Formula; Symmetry; System; Theory; Remark; top zone-centre optical mode [cm^-1]; measured
Bi3ScS3Te3; Pm, No. 6; -; rVV10; without LO-TO splitting; 248; -
Mg3V2O8; Cmce; +1.2% uniaxial strain along [001]; r²SCAN; without LO-TO splitting; 925; -
YClBr2; C2/m, No. 12; (001) biaxial strain, ε = +1.5%; rVV10; without LO-TO splitting; 250; -
TiNbAl; P6_3/mmc, No. 194; -; r²SCAN; without LO-TO splitting; 364; -
Pd9Mg2Cd; P-3m1, No. 164; -; GGA-PBEsol; without LO-TO splitting; 264; -
Ag2CdSiS4; Pmn21; -1.2% biaxial strain in the (010) plane; GGA-PBEsol; without LO-TO splitting; 517; -
Mg2GeO4; Fd-3m; -; PET-OMat-S (machine-learned potential); without LO-TO splitting; 717; highest zone-centre phonon 777 cm⁻¹ (powder, Raman)
MgGeP2; I-42d; -; r²SCAN; without LO-TO splitting; 390; -
PbWF6; Fm-3m, No. 225; fixed CaWF6 cell; PET-MAD-S 1.6 (machine-learned potential); without LO-TO splitting; 733; -
Ca2HfOS3; Immm, No. 71; -; r²SCAN; without LO-TO splitting; 526; -
cristobalite-type BPO4; I-4; at 4 GPa; PET-OMAD-S (machine-learned potential); without LO-TO splitting; 1081; -
Th3P4-type Hf3N4; -; ε = +3% along [110], all other strain components zero; PET-MAD-S 1.6 (machine-learned potential); without LO-TO splitting; 671; -
CaZr2SeO8; Cmmm, No. 65; -; r²SCAN; without LO-TO splitting; 789; -
Cd3SeTe2; Imm2, No. 44; -; r²SCAN; without LO-TO splitting; 176; -
Ta2GaC; R3m, No. 160; -; PET-OMat-S (machine-learned potential); without LO-TO splitting; 657; -
CdAl4As4S; R3m, No. 160; (10-10) biaxial strain, ε = -1%; GGA-PBEsol; without LO-TO splitting; 454; -